Computed values

HgZn2S3 (space group Imm2, #44)
functional: DFT (PBEsol)
volume: 21.0 Å³ per atom

Pt2Au (space group Fmmm)
functional: OFR2
volume: 15.8 Å³ per atom

Ca2Mg3Au (space group R-3m, #166)
functional: r2SCAN meta-GGA
volume: 25.0 Å³ per atom

Mg5PdZn (space group P4/mmm, #123)
functional: DFT (PBEsol)
volume: 19.8 Å³ per atom

TiSnPtS6 (space group R3, #146), at 4 GPa
functional: DFT-LDA
volume: 17.7 Å³ per atom

WAlO4 (space group Cmmm, #65)
functional: r2SCAN meta-GGA
volume: 9.9 Å³ per atom
lab value: WAlO4 (C2/m): volume 9.78 Å³/atom (diffraction)

Al3NPAs (space group P3m1), at 4 GPa
functional: DFT (PBEsol)
volume: 16.9 Å³ per atom

K2PbHfTe4 (space group P2/m), at 1 GPa
functional: BLYP
volume: 36.9 Å³ per atom

Bi4O4TeSe (space group Cmmm, #65)
functional: PET-OMAD-S (machine-learned potential)
volume: 19.1 Å³ per atom

ScInN2 (space group P3m1), at 4 GPa
functional: DFT (PBEsol)
volume: 14.4 Å³ per atom

BaCaOSe (space group P63mc, #186)
functional: HSE06 hybrid DFT
volume: 27.6 Å³ per atom

CdHg2Te3 (space group I-4m2, #119)
functional: r2SCAN meta-GGA
volume: 35.4 Å³ per atom